Calculated properties

TaNbGe4 (space group C2/m) by r²SCAN -> length of lattice vector a 9.134 Å, b-axis length 3.379 Å, c-axis lattice parameter 6.771 Å, density 9.657 g/cm^3, average nearest-neighbor distance 2.765 Å, conventional unit cell angle β 111.8 deg
MgHf4Zn (space group P4/mmm) by r²SCAN -> length of lattice vector a 3.181 Å, c-axis lattice parameter 12.46 Å, density 10.59 g/cm^3, average nearest-neighbor distance 2.990 Å, min. internuclear distance 2.876 Å
CaWO4 (space group I41/a), Mn substituting for Ca, 1 in 8 by HSE -> length of lattice vector a 5.242 Å, c-axis lattice parameter 11.31 Å, mean dopant–neighbour distance over the 8 closest atoms 2.392 Å, per-atom volume change ΔV/V_0 -1.535 %
Ga8Sn (space group I4/mmm) by GGA-PBEsol -> length of lattice vector a 8.692 Å, c-axis lattice parameter 4.515 Å, density 6.586 g/cm^3, average nearest-neighbor distance 2.830 Å, min. internuclear distance 2.774 Å
TiV3C2P2 (space group P3m1), As substituting for P (As_P) (next to 3 Ti and 3 V), 1 of 8 replaced by r²SCAN -> length of lattice vector a 3.098 Å, c-axis lattice parameter 11.03 Å, mean dopant–neighbour distance over the 6 closest atoms 2.511 Å, per-atom volume change ΔV/V_0 0.761 %
Y3FeAg, film, in (010) orientation,, slab thickness of about 8 Å, surface indexed in the ordered cell by GGA-PBEsol -> length of lattice vector a 8.157 Å, b-axis length 8.218 Å, average nearest-neighbor distance 2.590 Å, distance between the outermost atomic planes 5.874 Å
Ni3Al (trinickel aluminide) (space group P6_3/mmc) by GGA-PBEsol -> length of lattice vector a 5.005 Å, c-axis lattice parameter 4.025 Å, density 7.724 g/cm^3, average nearest-neighbor distance 2.472 Å, min. internuclear distance 2.466 Å [experiment: Ni3Al (Pm-3m): density = 7.5 g/cm³]
MnFe2Ni3 (space group P4/nmm) by GGA-PBEsol -> length of lattice vector a 3.481 Å, c-axis lattice parameter 10.61 Å, density 8.852 g/cm^3, average nearest-neighbor distance 2.461 Å, min. internuclear distance 2.461 Å
SrSiO3 (strontium metasilicate) (space group P-1), K substituting for Sr (KSr) (site 3 of 3), 1 of 6 replaced by r²SCAN -> length of lattice vector a 6.925 Å, b-axis length 6.918 Å, c-axis lattice parameter 9.906 Å, mean dopant–neighbour distance over the 6 closest atoms 2.871 Å, per-atom volume change ΔV/V_0 1.623 %
SnZnS2 (space group Cm) by HSE06+D3 -> length of lattice vector a 10.75 Å, b-axis length 3.801 Å, c-axis lattice parameter 4.753 Å, density 4.491 g/cm^3, average nearest-neighbor distance 2.400 Å, conventional unit cell angle β 109.1 deg
NaBa3TaO6 (space group R-3c), Ge substituting for Ta (GeTa), 1 of 4 replaced by r²SCAN -> length of lattice vector a 10.25 Å, c-axis lattice parameter 11.91 Å, mean dopant–neighbour distance over the 6 closest atoms 1.946 Å, per-atom volume change ΔV/V_0 -1.101 %
Ba5InGa2 (space group Fmmm) by r²SCAN -> length of lattice vector a 12.50 Å, b-axis length 12.50 Å, c-axis lattice parameter 17.35 Å
Cs3MgH5 (space group I4/mcm), Sb substituting for Mg (SbMg), 1 of 4 replaced by GGA-PBEsol -> length of lattice vector a 8.199 Å, c-axis lattice parameter 12.70 Å, mean dopant–neighbour distance over the 4 closest atoms 1.967 Å, per-atom volume change ΔV/V_0 2.037 %
Ca5Ge3 (space group I4/mcm), As substituting for Ge (AsGe) (9-fold site), 1 of 12 replaced by r²SCAN -> length of lattice vector a 7.655 Å, c-axis lattice parameter 14.85 Å, average distance from the dopant site to its nearest neighbor 2.551 Å, per-atom volume change ΔV/V_0 -0.678 %
Fe2CoGe (space group F-43m) by r²SCAN -> length of lattice vector a 5.688 Å [experiment: a = 5.76 Å (polycrystal, 295 K, X-ray diffraction)]
CoNi3Cu4 (space group P4mm), Cd substituting for Cu (site 2 of 3), 1 in 16 by r²SCAN -> length of lattice vector a 3.546 Å, c-axis lattice parameter 7.165 Å, mean dopant–neighbour distance over the 12 closest atoms 2.596 Å, per-atom volume change ΔV/V_0 2.238 %